1. FeSi-type cobalt monosilicide: revTPSS magnetic moment per atom 0.00 μB per atom
2. α-lithium ferrophosphate: B3LYP (remark: in its own antiferromagnetic order) magnetic moment per atom 0.00 μB per atom; vs measured: saturation moment per atom = 0.6286 μB (orthorhombic olivine, single crystal, in a saturating field, 5 K, pulsed-field magnetization)
3. β-ferrous sulphate: BEEF-vdW (remark: in its own antiferromagnetic order) magnetic moment per atom 0.00 μB per atom
4. triclinic CuWO4 (P-1): optB88-vdW (remark: in its own antiferromagnetic order) magnetic moment per atom 0.00 μB per atom